First-principles data

With DFT-PBE, we obtain for a sheet of WSSe (space group P3m1) (1 layer) (remark: doubtful) an ionization energy of 5.76 eV.
With AM05, we obtain for the (110) surface of ZrNF (space group F-43m) (7.3 Å film) an ionization energy of 5.10 eV.
With revPBE+D3(BJ), we obtain for a sheet of Zn2PBr (space group R3m) (3 layers) (remark: doubtful) an ionization energy of 4.09 eV.
With DFT-PBEsol, we obtain for a (100)-oriented BiCuOTe surface (space group P4/nmm, #129) (8.0 Å film) an ionization energy of 3.80 eV.
In the lab, Sn3N4 (Fd-3m) shows an ionisation energy of 5.9 eV (film). Calculations on the (0001) surface of β-Sn3N4 (space group P63/m) (3.4 Å film) with DFT-PBE yield an ionization energy of 6.28 eV.
Measurements on GaSe (P-6m2) find an ionisation energy of 5.4 eV (ultraviolet photoemission in ultrahigh vacuum). Calculations on a nanosheet of ε-GaSe (1 layer) with PBE0@PBE yield an ionization energy of 6.67 eV.
With DFT-PBE, we obtain for a (001)-oriented PdPtTe₄ surface (space group P2₁/c, #14) (6.6 Å film) an ionization energy of 4.33 eV.
Calculations on a (110)-oriented chalcopyrite-type GeP₂Zn surface (5.8 Å film) with PBE0@PBE yield an ionization energy of 6.20 eV.